DFT results

rhombohedral KNbO3 (space group R3m), (0001) plane strained biaxially by -2.25% by LAK → volume per atom 13 Å³/atom [observed: unstrained KNbO3 (P4mm): volume 12.98 Å³/atom (diffraction)]
Ca2NCl (space group R-3m), at the lattice parameters of Sr2NCl by DFT (PBEsol) → average nearest-neighbor distance 2.697 Å, mean Ca-site bond distance (CN = 3) 2.542 Å